Simulation summary

Formula & Space group & System & Method & Remark & Result & experiment \\
\hline
Ce2O3 & P-3m1 & -4.5% biaxial strain in the (11-20) plane, other dimensions held & DFT-HSE06 & - & maximum spin magnetic moment on a single atom 0.968 μB & - \\
NiGeO3 & R32 & R32 order with 88% unlike pairs & DFT-HSE06 & not the ground state & maximum spin magnetic moment on a single atom 1.728 μB; relative energy taking the R-3 atomic ordering with 25% unlike-species pairs as zero 72.47 meV/atom & - \\
FrMnP & P4/nmm & - & SCAN0 & - & maximum spin magnetic moment on a single atom 4.016 μB & - \\
Ni$_{2}$SiO$_{4}$ spinel & - & at p = 10 GPa & HLE17 & - & maximum spin magnetic moment on a single atom 1.593 μB & Ni2SiO4 (Pnma) at ambient pressure: ordered moment = 2.03 μB (for Ni, 2 K, neutron powder diffraction) \\
VZrS$_{2}$Se$_{2}$ & P-3m1 & at p = 1 GPa & DFT-HSE06 & - & maximum spin magnetic moment on a single atom 1.368 μB & - \\
C$_{12}$H$_{36}$Cl$_{12}$O$_{6}$S$_{6}$Tc$_{3}$ & P-1 & - & rVV10 & - & maximum spin magnetic moment on a single atom 2.164 μB & - \\
FePd$_{4}$ & I4/m & ↑↑ spin arrangement & DFT-PBEsol & - & maximum spin magnetic moment on a single atom 3.229 μB; DOS within ~0.4 eV of E$_{F}$ 1.069 states/eV per atom; spin polarization near the Fermi level -32.94 % & - \\
Sc3CoIn2 & P4/mmm & at 15 GPa & DFT-r2SCAN & doubtful & maximum spin magnetic moment on a single atom 1.118 μB & - \\
RuAgF$_{6}$ & P-31c & at p = 5 GPa & DFT (LDA) & - & maximum spin magnetic moment on a single atom 1.846 μB & - \\
HgMn$_{3}$Se$_{3}$Te & P3m1 & - & TASK & not the ground state & maximum spin magnetic moment on a single atom 4.530 μB; hole effective mass (harmonic mean over directions) 0.287 m0 & - \\
Mn3Si2Te6 & P-31c & - & MS0 & not the ground state & maximum spin magnetic moment on a single atom 4.473 μB & ordered moment = 4.55 μB (for Mn, neutron diffraction) \\
Rb$_{2}$CoF$_{6}$ & Fm-3m & -3.6% [001] uniaxial strain, lateral dimensions fixed & r2SCAN+rVV10 & - & maximum spin magnetic moment on a single atom 3.460 μB; strain energy 2.458 meV/atom; σ (uniaxial, tension positive) -1.389 GPa & - \\
NiGeF4 & C2/c & at 3 GPa & DFT-HSE06 & - & maximum spin magnetic moment on a single atom 1.789 μB & - \\
MnCdS$_{2}$ & P-4m2 & - & DFT-HSE06 & not the ground state & maximum spin magnetic moment on a single atom 4.526 μB; median energy of optical transitions 6.416 eV & - \\
BaOsF6 & R-3m & at 10 GPa & DFT-PBEsol & doubtful: the result may have an error that comes from the set-up or the analysis & maximum spin magnetic moment on a single atom 1.123 μB & - \\
MgMn$_{2}$Hg$_{2}$Te$_{5}$ & Imm2 & - & DFT-r2SCAN & - & maximum spin magnetic moment on a single atom 4.424 μB & - \\
La$_{2}$ScFeO$_{6}$ & P-6m2 & - & SOGGA & - & maximum spin magnetic moment on a single atom 3.907 μB & - \\
Li2RuO3 & Immm & - & DFT-HSE06 & - & maximum spin magnetic moment on a single atom 1.498 μB & - \\
Li$_{2}$Ti$_{3}$VO$_{8}$ & P4$_{3}$32 & - & DFT-HSE06 & not the ground state & maximum spin magnetic moment on a single atom 2.315 μB & - \\
PrTeCl & P4/nmm & - & DFT-r2SCAN & - & maximum spin magnetic moment on a single atom 1.920 μB & - \\
V$_{3}$PO$_{7}$ & R3m & ↑↑ spin arrangement & DFT-HSE06 & - & maximum spin magnetic moment on a single atom 1.905 μB & - \\
C$_{20}$H$_{14}$MnS$_{10}$ & P-1 & - & CAM-B3LYP & - & maximum spin magnetic moment on a single atom 3.850 μB & - \\
Y$_{3}$FeInS$_{7}$ & P6$_{3}$ & same cell size and shape as La$_{3}$FeInS$_{7}$ & DFT-HSE06 & - & maximum spin magnetic moment on a single atom 3.554 μB & - \\
SrOsF$_{6}$ & R-3m & same cell size and shape as BaOsF$_{6}$ & SCAN+rVV10 & doubtful: the run may have ended in a false, metastable or unconverged electronic or spin state & maximum spin magnetic moment on a single atom 1.582 μB & - \\